First-principles data

- beta-Si3N4 (P63/m, hexagonal): PBE+D3(BJ) volume 11 Å³ per atom [experiment: volume = 10.39 Å³/atom (150 K, diffraction)]
- TaP (Fm-3m, cubic): optB88-vdW volume 16 Å³ per atom
- Nb3Al5 (Pmmm), -1.5% biaxial strain in the (001) plane: PET-OMat-S (machine-learned potential) volume 16 Å³ per atom
- CaPbTi2O6 (Pmm2, orthorhombic), at 2.5 GPa: PBE volume 13 Å³ per atom
- Nb3Mo3CN5 (P3m1, trigonal): MACE-MPA-0 (machine-learned potential) (remark: doubtful: it relaxed to a cell whose proportions differ from the given one's by over 8%) volume 11 Å³ per atom
- Ti5SiN8 (I-4, tetragonal), +2% uniaxial strain along [100]: PBE volume 12 Å³ per atom
- Mg2Pt2TlHgSi2 (P3m1, trigonal), +0.8% biaxial strain in the (0001) plane: SevenNet-l3i5 (machine-learned potential) volume 20 Å³ per atom
- La3Y3TaNbS14 (P1): PBEsol volume 23 Å³ per atom
- orthorhombic Cu2GeSe3, -0.5% biaxial strain in the (001) plane: PET-OMat-S (machine-learned potential) volume 22 Å³ per atom [experiment: unstrained Cu2GeSe3 (Cc): volume = 21.48 Å³/atom (293 K, diffraction)]
- WMoS2Se2 (R3m, rhombohedral), at 3 GPa: GFN1-xTB (tight binding) volume 17 Å³ per atom
- defect chalcopyrite ZnGa2S4: PBE+D3(BJ) volume 20 Å³ per atom
- Ba2HfTaO6 (P4/mmm, tetragonal), -2.4% uniaxial strain along [001]: PET-MAD-S 1.6 (machine-learned potential) volume 14 Å³ per atom